Simulation summary

W2Co3Cu in R-3m, No. 166 by PBEsol+DMFT => highest long-lived on-site d-electron moment in the paramagnetic (PM) phase 0.491 Bohr magnetons, largest instantaneous d-shell moment m_inst 1.540 Bohr magnetons, quasi-particle mass in units of the bare band mass 1.552
Sc4AlSeS2 in P2/m by r²SCAN => B0 84 GPa
Co10CuNi in Cm, No. 8 by MS-B86bl => net spin moment 1.48 μB per atom
Pt4BSi in C2/m, No. 12 by r²SCAN => formation enthalpy -0.50 eV atom⁻¹
ZrCrNi4Te6 in Pm, No. 6 by r2SCAN+rVV10 (remark: doubtful) => formation enthalpy -0.41 eV atom⁻¹
RbAgC2 in P4_2/mmc, No. 131 by PET-MAD-S 1.6 (machine-learned potential) => single-crystal elastic constant C44 1.68 GPa, Hill-averaged Poisson ratio 0.303
TiMnFePt in F-43m, No. 216 by MACE-MPA-0 (machine-learned potential) => mean atomic volume 14.2 Å^3/atom
TaHf2C2 in R-3m, on the lattice of TaV2C2 by optPBE-vdW => DOS within ~0.2 eV of EF 0.411 states/eV per atom
AgCu in P2_1/m, No. 11, -0.75% uniaxial deformation along [001] by EAM (force field) => total energy per atom referenced to zero strain 0.218 meV/atom, σ (uniaxial, tension positive) -0.648 GPa
In4C2SSe in I-4, No. 82 by PBEsol => B0 84 GPa
Sr2SeI2 in R-3m, No. 166, at the lattice parameters of Sr2TeI2 by rVV10 => single-crystal elastic constant C33 11.86 GPa, single-crystal elastic constant C44 4.56 GPa, Hill-averaged Poisson ratio 0.211
Mg5Pd4Ni in P4/mmm, No. 123 by MACE-MPA-0 (machine-learned potential) (remark: doubtful: it relaxed to a cell whose proportions differ from the given one's by over 8%) => formation enthalpy -0.62 eV atom⁻¹
CoPd3Ni in Cm, on the lattice of Pd3RhNi by PBEsol => average distance from each atom to its closest neighbor 2.634 angstrom, average of the 12 shortest interatomic distances from the Co site 2.672 angstrom
Zr2SSe3, 2D sheet by HSE06@PBE => calculated band gap 1.51 eV
Mg2Zn3SSe4 in R3m, No. 160 by r²SCAN => orientationally averaged effective hole mass (harmonic average) 0.435 m_e
N in C2/m, at 1 GPa by HSE06+D3 => calculated min. direct gap 9.466 eV; vs experimental value: N2 (Pa-3): optical gap = 8.5 eV (film, 6 K, VUV absorption)
CdPbCl6 in R-3, No. 148 by DD-r2SCANH => calculated min. direct gap 2.781 eV
MnRu5Al4 in P4/mmm, No. 123 by OFR2 => net spin moment 0.22 μB per atom
SnPb2TeO4Br2 in Amm2, No. 38, (100)-plane biaxial strain: +1.2% by r2SCAN+SOC => me* 0.36 m_e
MnAg3 in Pm-3m, No. 221, at the lattice parameters of MnPt3 by PBEsol+DMFT => highest long-lived on-site d-electron moment in the paramagnetic (PM) phase 3.778 Bohr magnetons, largest instantaneous d-shell moment m_inst 3.846 Bohr magnetons
Ti2BAs in Cmcm by PET-OMAD-S (machine-learned potential) (remark: without LO-TO splitting) => top zone-centre optical mode 572 cm⁻¹
TiV5Cr2 in I4/mmm, No. 139 by SevenNet-l3i5 (machine-learned potential) => mean atomic volume 13.3 Å^3/atom
In2Al3BN6 in R3 by r²SCAN => me* 0.29 m_e
GeO2 in C2/m by r2SCAN+rVV10 => calculated band gap 4.38 eV; vs experimental value: GeO2 (rutile, P42/mnm): band gap = 4.68 eV (10 K, optical absorption)